Computed values

* 2H-silver gallate, -1.2% isotropic strain within the (0001) plane: GGA-PBE energy relative to the unstrained cell 3.453 meV/atom, mean in-plane stress, positive in tension -3.475 GPa
* trizinc diarsenide (Pn-3m), keeping the Zn3P2 lattice: r²SCAN density of states within about 0.2 eV of the Fermi level 0.099 states/eV per atom
* Cu2InAlO4 (P-3m1), +1.6% isotropic strain within the (0001) plane: GGA-PBEsol calculated band gap 0.69 eV
* BaSrZr2O6 (Fm-3m): SevenNet-l3i5 (machine-learned potential) (remark: without LO-TO splitting) highest zone-center phonon frequency 813 cm⁻¹
* NaGaTe2, sheet: GGA-PBEsol (remark: doubtful) density of states within about 0.2 eV of the Fermi level 0.302 states/eV per atom
* AuSbS2 (P4mm): LDA (VWN) (remark: doubtful) density of states within about 0.2 eV of the Fermi level 0.257 states/eV per atom
* ScTaGa2As2 (F222): GGA-PBEsol longest distance from Ta to its first shell of neighbours 2.933 Å
* cubic barium zirconium oxide, +1.6% isotropic strain within the (110) plane: LDA static dielectric constant 78.5 [observed: unstrained BaZrO3 (Pm-3m): static permittivity = 39]
* tetragonal zirconium oxide sulfide, -3.6% isotropic strain within the (110) plane: GLLB-SC hole mass (harmonic mean over directions) 0.550 m_e
* 4H diamond (carbon) (P6_3/mmc): MACE-MPA-0 (machine-learned potential) shear modulus (Hill average) 417.6 GPa, Young's modulus (Hill average) 924.6 GPa, elastic constant C11 993.8 GPa, elastic constant C12 152.2 GPa, elastic constant C13 20.82 GPa, elastic constant C33 1154 GPa [observed: C (diamond, Fd-3m): shear modulus = 532.6 GPa (single crystal, GHz-ultrasonic interferometry), Young's modulus = 1200 GPa (natural diamond)]
* TaNb5N6 (C2/m), +2% isotropic strain within the (001) plane: PET-MAD-S 1.6 (machine-learned potential) energy relative to the unstrained cell 13.04 meV/atom, mean in-plane stress, positive in tension 9.107 GPa
* Cs2AuPCl6 (P4/mmm): PET-MAD-S 1.6 (machine-learned potential) bulk modulus 28 GPa
* CaMg4Y (F-43m): GGA-PBE volume 26.8 Å³ per atom
* Co2NiSi6 (Immm): LDA density of states within about 0.2 eV of the Fermi level 0.224 states/eV per atom
* Pb2BiTaO6 (P4/mmm): SevenNet-0 (machine-learned potential) lowest optical phonon at the zone centre (negative if imaginary) -249.0 cm⁻¹
* Fe5Co3Pd2 (P4/mmm): LDA spin polarisation near the Fermi level -49.32 %, largest spin moment on one atom 2.650 μB
* LiMnGeO4 (P2_1/m): PBE+U formation energy -2.14 eV per atom
* Sr6GaN5 (P6_3/mcm), +1% isotropic strain within the (0001) plane: GGA-PBEsol volume 20.8 Å³ per atom [observed: unstrained Sr6GaN5 (P63/mcm): volume = 20.85 Å³/atom (173 K, diffraction)]
* NiCuSn (P3m1): SevenNet-0 (machine-learned potential) elastic constant C11 101.9 GPa, elastic constant C12 105.4 GPa, elastic constant C13 112.8 GPa, elastic constant C33 197.8 GPa, elastic constant C44 54.21 GPa
* V2TaNbO8 (C2/m), +3% isotropic strain within the (100) plane: LDA lattice constant a 8.907 Å, lattice constant b 6.052 Å, lattice constant c 4.782 Å, density 6.490 g/cm³, mean distance to the nearest neighbour 1.975 Å, shortest distance from O to its first shell of neighbours 1.971 Å
* W3MoO12 (P4), -0.75% isotropic strain within the (001) plane: MACE-MPA-0 (machine-learned potential) volume 14.2 Å³ per atom
* V4HfCN4 (R3m): GFN1-xTB (tight binding) (remark: doubtful: it relaxed to a cell whose proportions differ from the given one's by over 8%) lowest optical phonon at the zone centre (negative if imaginary) 79.51 cm⁻¹
* cadmium metastannate (C2/m): r²SCAN (remark: doubtful) hole mass (harmonic mean over directions) 2.167 m_e
* ScLuAl2O6 (P-3m1): AM05 (remark: doubtful: it includes the strain energy of another functional's geometry) formation energy -3.34 eV per atom
* In5GaN6 (P3m1): GGA-PBEsol formation energy -0.21 eV per atom
* Co2PdNi (Pmmm): r²SCAN+rVV10 density of states within about 0.2 eV of the Fermi level 0.864 states/eV per atom, mean Fermi velocity 3.311 10⁵ m/s, spin polarisation near the Fermi level -69.28 %, largest spin moment on one atom 2.050 μB
* TaNbBi2 (Imm2): PET-MAD-S 1.6+D3(BJ) (machine-learned potential) lowest optical phonon at the zone centre (negative if imaginary) 92.92 cm⁻¹
* PdAgCuBi (P3m1): GGA-PBEsol resistivity times mean free path, ρλ (along c) 10.57 10⁻¹⁶ Ω m²
* Hf5S2Se8 (P-3m1), P-3m1 order with 10% unlike pairs: PET-MAD-S 1.6+D3(BJ) (machine-learned potential) volume 24.5 Å³ per atom
* HfZr3S8 (P-42m): GGA-PBE (remark: doubtful) hole mass (harmonic mean over directions) 0.756 m_e
* CoNi4Si10 (R-3m): GGA-PBEsol density of states within about 0.4 eV of the Fermi level 0.231 states/eV per atom
* YTlGe (Cmcm): vdW-DF-cx calculated band gap 0.00 eV